Computed values

With DFT (r2SCAN), we obtain for MnFePd₃Ni₃ (Pmmm, orthorhombic) (uniaxial strain ε = +0.8% along [010]) a volume of 12.9 Å³ per atom.

Experimentally, unstrained InAs (F-43m) has a volume of 27.79 Å³/atom (diffraction). With PBE+D3(BJ), we obtain for zinc-blende InAs (F-43m) (-1% biaxial strain in the (001) plane) a volume of 28.4 Å³ per atom.

As measured, Na2O (Fm-3m) has a volume of 14.25 Å³/atom (diffraction). With revPBE+D3, we obtain for antifluorite sodium oxide a volume of 14.8 Å³ per atom.

With DFT (r2SCAN), we obtain for AuIn4 (Ccce) a volume of 24.9 Å³ per atom.

Calculations on AlB₃N₄ (Pmm2, orthorhombic) with HSE06@PBE yield a theoretical smallest direct gap of 4.289 eV.

When W0.5Mo0.5S2 (alloy, 2H, P63/mmc) at ambient pressure is measured, the smallest direct gap is 1.94 eV (80 K, reflectance spectroscopy). Calculations on ordered W₀.₅Mo₀.₅S₂ (P6̄m2, hexagonal) (at 1.5 GPa) with PBEsol0 yield a theoretical smallest direct gap of 2.916 eV.

Calculations on CuAu-ordered Ga₀.₅Al₀.₅N (uniaxial strain ε = -2% along [001]) with DFT (r2SCAN) yield a volume of 10.8 Å³ per atom.

Calculations on Li4Au2PbSn (R3m) with DFT (r2SCAN) yield a density of states within about 0.2 eV of the Fermi level of 0.238 states/eV per atom.

Calculations on NaNiSe₂ (C2/c, monoclinic) (biaxially strained by +1% in the (001) plane) with DFT (PBEsol) yield a theoretical band gap of 0.00 eV.

Calculations on Hf₄CP₄ (I4/mmm, tetragonal) (biaxially strained by -3.6% in the (001) plane) with PET-OMat-S (machine-learned potential) yield an energy relative to the unstrained cell of 33.75 meV/atom and a mean in-plane stress, positive in tension of -6.712 GPa.

With DFT (PBE), we obtain for O3-NaVS₂ (remark: not the ground state) a net moment of 0.50 μB per atom.

Calculations on ZrTiS4 (P-3m1) with hybrid DFT (HSE06) (remark: doubtful: the step to a band edge, which was taken from another method's bands, may not hold here) yield a theoretical band gap of 0.78 eV.

Calculations on Sr₄V₂O₉ (P6₃/m, hexagonal) with PBE+U yield a largest spin moment on one atom of 0.000 μB.

Calculations on ScYO₃ (R3c, rhombohedral) (uniaxial strain ε = -2.25% along [0001]) with DFT (PBEsol) yield a hole mass (harmonic mean over directions) of 1.303 m_e, an energy relative to the unstrained cell of 3.101 meV/atom and a uniaxial stress, positive in tension of -3.322 GPa.

Calculations on Sr₂AlFeO₆ (P4/mmm, tetragonal) with PET-OMat-S (machine-learned potential) yield a lowest optical phonon at the zone centre (negative if imaginary) of 110.2 cm⁻¹.

Calculations on Li₂VSe₂ (P4̄m2, tetragonal) ((100)-layered antiferromagnetic order) with DFT (PBEsol) yield a volume of 20.3 Å³ per atom.